Simulation summary

formula & space group & system & method & remark & top optical phonon [cm-1] & measured \\
\hline
AlGa$_{2}$BSb$_{4}$ & No. 156 & - & r²SCAN & without LO-TO splitting & 529 & - \\
MnCo2Ge & Fm-3m & - & MACE-MPA-0 (machine-learned potential) & without LO-TO splitting & 233 & - \\
ordered Cs$_{0.5}$Li$_{0.5}$I & No. 129 & uniaxial ε_[001] = +3%, ε$_{⊥}$ = 0 & PBEsol & without LO-TO splitting & 313 & - \\
PtO$_{2}$ (platinum dioxide) & No. 186 & (0001) in-plane biaxial strain of -2% & r²SCAN+D3(BJ) & without LO-TO splitting & 620 & unstrained PtO2 (α, P-3m1): highest zone-centre phonon = 560 cm⁻¹ (Eg, highest of Raman-active modes only, Raman scattering) \\
Ru$_{2}$BaP$_{2}$ & No. 139 & - & PBEsol & without LO-TO splitting & 382 & - \\
Ca$_{3}$GeF$_{2}$ & No. 63 & - & PBEsol & without LO-TO splitting & 440 & - \\
H$_{4}$GeNCl$_{3}$ & No. 146 & - & PBEsol+D3(BJ) & without LO-TO splitting & 3286 & - \\
TiTaN & No. 164 & - & PBEsol & without LO-TO splitting & 607 & - \\
PtTa$_{7}$ & No. 139 & - & r²SCAN & without LO-TO splitting & 190 & - \\
CsAgCl2 & R-3m & - & PBEsol & without LO-TO splitting & 338 & - \\
ordered MnHgS$_{0.5}$Te$_{1.5}$ & No. 160 & - & MACE-MPA-0 (machine-learned potential) & without LO-TO splitting & 265 & - \\
ordered In$_{0.75}$Ga$_{0.25}$Te$_{0.5}$Se$_{0.25}$S$_{0.25}$ & No. 8 & - & r²SCAN+D3(BJ) & without LO-TO splitting & 287 & - \\
Si3Ge & C2/m & - & PET-MAD-S 1.6 (machine-learned potential) & without LO-TO splitting & 494 & Si0.75Ge0.25 (diamond-type random alloy, Fd-3m): highest zone-centre phonon = 502 cm⁻¹ (film, 300 K, Raman scattering) \\
orthorhombic tridymite (silica) & No. 20 & (100) in-plane biaxial strain of +2% & PBEsol & without LO-TO splitting & 1219 & unstrained SiO2 (P42/mnm): highest zone-centre phonon = 966.2 cm⁻¹ (Raman) \\
MgKSb & No. 129 & - & PET-OMAD-S (machine-learned potential) & without LO-TO splitting & 259 & - \\
PdCoNb$_{4}$Ti$_{6}$ & No. 139 & (110) in-plane biaxial strain of +0.5% & MACE-MPA-0 (machine-learned potential) & without LO-TO splitting & 238 & - \\